Computed values

Q: What does vdW-DF-cx give for BN [#42]?
A: The volume is 8.7 Å³ per atom.
Experiment gives BN (F-43m) a volume of 5.91 Å³/atom (diffraction).

Task: estimate the SevenNet-l3i5 (machine-learned potential) result for intermetallic CaZn2Ga2 [#129].
Answer: volume 19.5 Å³ per atom

Q: What does PET-OMat-S (machine-learned potential) give for Mg2PdAg [P4/mmm]?
A: The volume is 17.4 Å³ per atom.

Q: What does DFT (PBE) give for ScRh3B (scandium rhodium boride) [#221]?
A: The volume is 14.0 Å³ per atom.
Experiment gives it a volume of 13.56 Å³/atom (diffraction).

Task: estimate the SevenNet-l3i5 (machine-learned potential) result for MnGe4Se2Te3 [I4mm] (+2% uniaxial strain along [001]).
Answer: volume 25.6 Å³ per atom

Q: What does rigid-ion Morse (force field) give for CoNiTi2O6 (cobalt nickel titanium oxide) [#146] (+1.5% uniaxial strain parallel to [0001])?
A: The volume is 10.6 Å³ per atom.

Q: What does RPBE give for Al2NP [#156] ((0001) plane strained biaxially by +2.4%)?
A: The volume is 16.2 Å³ per atom.

Q: What does DFT (PBEsol) give for PdS2 (palladium sulfide) [#164] (pressurized to 3 GPa)?
A: The volume is 15.8 Å³ per atom.
Experiment gives PdS2 (Pbca) at ambient pressure a volume of 18.99 Å³/atom (diffraction).